- Cu3In2AlO6 (space group P-3m1), under biaxial strain of +0.5% in the (10-10) plane: DFT-PBEsol total energy per atom referenced to zero strain 0.507 meV per atom, average in-plane normal stress (+ tensile, − compressive) 1.492 GPa
- Ag3Cu3Sn2 (space group Pmm2): DFT-PBE a-axis lattice constant 4.610 Å, unit cell dimension b 5.885 Å, cell length c 5.058 Å, crystal density 9.095 g/cm^3, average distance from each atom to its closest neighbor 2.799 Å
- NbMnC (space group Pnc2), uniaxial [001] strain of +3.6%: DFT-r2SCAN computed bandgap energy 0.00 eV
- HfPb4Ge5 (space group I-4): LAK electronic density of states near the Fermi level (within about 0.2 eV) 0.136 states/eV per atom
- GeSi3C3Sn (space group P3m1), uniaxial [11-20] strain of -1.6%: DFT-PBE average transverse strain 0.365 %
- ordered PbHf0.5Ti0.5O3 (space group I4/m), (001) plane strained biaxially by +1.6%, remaining dimensions unchanged: DFT-PBEsol average in-plane normal stress (+ tensile, − compressive) 5.925 GPa
- Nb3V2N5 (space group Amm2), under biaxial strain of +1% in the (100) plane: DFT-PBEsol volume 9.9 A^3/atom
- GdLaRu4Si4 (space group Cmmm), under biaxial strain of +1% in the (010) plane: DFT-PBEsol first-shell Ru bond distance (max.) 2.384 Å, perpendicular strain ε_⊥ along the (010) normal -0.835 %
- Sr2GaBiO6 (space group Fm-3m): LAK computed bandgap energy 0.00 eV
- FeS, sheet: DFT-PBE (remark: without LO-TO splitting) top zone-centre optical mode 404 1/cm
- Si5C3 (space group P-43m), under biaxial strain of +3% in the (001) plane: DFT-PBEsol total energy per atom referenced to zero strain 20.29 meV per atom, average in-plane normal stress (+ tensile, − compressive) 8.441 GPa
- LuVO3 (space group Pm-3m): PBEsol+U electronic density of states near the Fermi level (within about 0.2 eV) 0.508 states/eV per atom
- Ti3V3Al2C4 (space group P-3m1): DFT-r2SCAN computed bandgap energy 0.00 eV
- AsInS2Te (space group Imm2): DFT-r2SCAN computed bandgap energy 0.24 eV
- Ag2Cu2OS (space group Cmm2): DFT-PBE computed smallest valence-to-conduction band gap at the same k-point 0.623 eV
- B2 NiAl (space group Pm-3m): DFT-r2SCAN volume 11.7 A^3/atom; vs experiment: volume 11.96 Å³/atom (diffraction)